First-principles data

We ran r2SCAN+rVV10 on TiOsP [P-62m] and found that its heat of formation is -0.9 eV/atom.

When LaF₄ [No. 174] is calculated with DFT-r2SCAN, the calculated E_gap is 3.4 eV.

When TlSrPbTaO₆ [No. 4] is calculated with DFT-HSE06, the calculated lowest direct bandgap is 3.37 eV.

In experiments on TlCl (Pm-3m), the formation enthalpy is -204.9 kJ/mol (298 K). When TlCl [No. 194] is calculated with r2SCAN+rVV10, the heat of formation is -1.2 eV/atom.

Experiment gives CeTi2O6 (C2/m) a formation enthalpy of -2949 kJ/mol (298 K, oxide melt drop solution calorimetry). We ran DFT-PBE on CeTi2O6 [C2/m] and found that its heat of formation is -3.2 eV/atom.

We ran DD-r2SCANH on NaAlSiO₄ [No. 29] and found that its calculated E_gap is 9.3 eV.

We ran DFT-r2SCAN on Al₂RuSe₄ [No. 74] (treated as non-magnetic) and found that its heat of formation is -0.7 eV/atom.

We ran a Pourbaix diagram (r2SCAN, with tabulated energies of ions and oxides) on DyPt2Si [Pnma] (pH: 7) and found that its aqueous decomposition free energy ΔG_pbx at 1.23 V and pH 7 is 3.95 eV/atom, its fraction of atoms, not counting oxygen and hydrogen, that pass into solution or the gas phase at pH 7 and a potential of 1.23 V is 25 % and its volume ratio of oxygen-containing solid products to the parent phase at pH 7 and 1.23 V is 1.4.

We ran r2SCAN+rVV10 on NaLaTe₄ [No. 125] and found that its volume is 32 Å³/atom.

We ran DFT-HSE06 on Y₂BrCl₂ [No. 12] and found that its calculated E_gap is 1.2 eV.

When Cs2BiAuBr6 [Fm-3m] is calculated with DFT-r2SCAN, the volumetric mass density is 5.27 g/cm^3, the ΔE vs. competing phases is 74 meV per atom and the cohesive energy of the solid is 2.69 eV/atom.

We ran r2SCAN+rVV10 on LiInGeSe₄ [No. 82] and found that its volumetric mass density is 4.53 g/cm^3, its ΔE vs. competing phases is 9 meV per atom and its cohesive energy of the solid is 3.44 eV/atom.

When RbGaSb₂ [No. 138] is calculated with r2SCAN+rVV10, the volumetric mass density is 4.69 g/cm^3 and the cohesive energy of the solid is 2.77 eV/atom.

We ran r2SCAN+rVV10 on Cs₂NaMoBr₆ [No. 225] (remark: the magnetic order is undecided) and found that its magnetic moment is 0.0 μB/atom.

We ran DFT-PBE on Gd₃Zn₁₁ [No. 71] and found that its volumetric mass density is 7.72 g/cm^3, its ΔE vs. competing phases is -7 meV per atom, its cohesive energy of the solid is 2.00 eV/atom and its N(EF) is 0.57 per eV per atom.

We ran DFT-r2SCAN on Rb₂OsNbO₆ [No. 166] and found that its heat of formation is -2.0 eV/atom.

When CaBe₂N₂ [No. 164] (compare: structure) is calculated with PBEsol against the same structure, the PBEsol total energy minus that of the lower structure in the attempt's report is 45 meV per atom.

We ran DFT-r2SCAN on LiTi₂Pt₃As₃ [No. 8] and found that its calculated E_gap is 0.1 eV.

When Zr₃Te₂S₂Cl₄ [No. 3] is calculated with HSE06 with spin-orbit coupling, the calculated E_gap is 0.6 eV.

We ran DD-r2SCANH with spin-orbit coupling on AgAsF6 [R-3m] and found that its calculated E_gap is 7.7 eV.

We ran DFT-r2SCAN on AuIn [No. 63] and found that its volume is 21 Å³/atom.

We ran DFT-r2SCAN on Na3Mg2HgAs3 [P4/nmm] and found that its heat of formation is -0.6 eV/atom.

We ran PBEsol+DMFT at 600 K with a fixed double counting on CaNiGeH [No. 129] (double counting: fixed, kelvin: 600) and found that its relative DMFT spectral weight of the magnetic ions at the poorer gap edge (taken as 0 for no gap or a gap set by a wide band) is 0.0 %.

We ran DFT-HSE06 on orthorhombic LaLuO₃ and found that its magnetic moment is 0.0 μB/atom.

When In₂AlI₇ [No. 1] is calculated with r2SCAN+rVV10, the volumetric mass density is 4.41 g/cm^3, the ΔE vs. competing phases is 26 meV per atom and the cohesive energy of the solid is 2.56 eV/atom.

When Lu₂ReOs₃ [No. 194] (treated as non-magnetic) is calculated with DFT-r2SCAN, the incompressibility is 237 GPa.

We ran DFT-PBEsol on V₅C₄ [No. 87] and found that its heat of formation is -0.6 eV/atom.

We ran DFT-r2SCAN on NaZn₄As₃ [No. 164] and found that its volumetric mass density is 5.12 g/cm^3, its ΔE vs. competing phases is 28 meV per atom and its cohesive energy of the solid is 2.28 eV/atom.

We ran DFT-PBE on EuB₂C₂ [No. 140] and found that its magnetic moment is 0.0 μB/atom.

We ran DFT-r2SCAN on SrZnTl [No. 194] and found that its magnetic moment is 0.0 μB/atom.

We ran r2SCAN+U on CoNbO4 [P-421m] and found that its magnetic moment is 0.0 μB/atom.

When Ca₂Pt₂Sn [No. 15] is calculated with DFT-r2SCAN, the heat of formation is -1.0 eV/atom.